First-principles data

With LDA, we obtain for wurtzite GaP (ε_biax = -1.5% in the (11-20) plane) an average volume per atom of 19.7 Å^3/atom. Measurements on unstrained GaP (F-43m) find a volume of 20.24 Å³/atom (diffraction). Calculations on Hf2O8TiZr [Cmmm, No. 65] with r2SCAN yield an average volume per atom of 12.0 Å^3/atom. Calculations on CsO3RbSn2 [R-3m, No. 166] with SevenNet-l3i5 (machine-learned potential) yield an average volume per atom of 26.2 Å^3/atom. Calculations on HfGe2 [Cmcm] (+0.75% biaxial strain in the (001) plane) with r2SCAN+D3(BJ)-ATM yield an average volume per atom of 17.8 Å^3/atom. As measured, unstrained HfGe2 (Cmcm) has a volume of 18.03 Å³/atom (diffraction).